First-principles data

Task: estimate the HSE06 result for MgPb₃Sn₂Te₆ [C2/m].
Answer: calculated smallest direct gap 0.934 eV and harmonic average of the effective mass of holes over crystal directions 0.130 mₑ

Task: estimate the HISS+SOC result for Rb2AuH5 [I4mm] (+3.6% biaxial strain in the (001) plane).
Answer: calculated smallest direct gap 2.951 eV, E_strained − E_unstrained 3.496 meV per atom and average in-plane stress (σxx + σyy)/2 (tensile > 0) 0.763 GPa

Task: estimate the TPSSh result for InAl₂NAs₂ [I-4m2] (+3% biaxial strain in the (001) plane).
Answer: calculated smallest direct gap 0.602 eV

Task: estimate the HSE06 result for IrGaS [Pmn2₁].
Answer: calculated smallest direct gap 1.598 eV, harmonic average of the effective mass of holes over crystal directions 0.342 mₑ, Voigt–Reuss–Hill shear modulus 93.40 GPa, Hill-averaged Young's modulus 231.1 GPa, Poisson's ratio (Hill) 0.237 and polycrystalline P-wave velocity 5.185 km/s

Task: estimate the HSE06 result for BaCN₂ [R-3m] (+1% biaxial strain in the (0001) plane).
Answer: calculated smallest direct gap 5.038 eV, E_strained − E_unstrained 0.785 meV per atom and average in-plane stress (σxx + σyy)/2 (tensile > 0) 0.727 GPa

Q: What does HSE06 give for kesterite Cu2ZnSnSe4 [I-4] (-1% biaxial strain in the (001) plane)?
A: The calculated smallest direct gap is 0.783 eV.
When unstrained Cu2ZnSnSe4 (I-4) is measured, the band gap is 1.0 eV (direct).

Task: estimate the HSE06 result for ordered In₀.₂Ga₀.₈N [I-4m2].
Answer: calculated smallest direct gap 2.171 eV and harmonic average of the effective mass of holes over crystal directions 0.400 mₑ
As measured, In0.2Ga0.8N (alloy, P63mc) has a band gap of 2.58 eV (film, 51 nm, band-edge photoluminescence peak).

Q: What does DD-RSH-CAM give for TlTaF₆ [R-3m]?
A: The calculated smallest direct gap is 9.274 eV.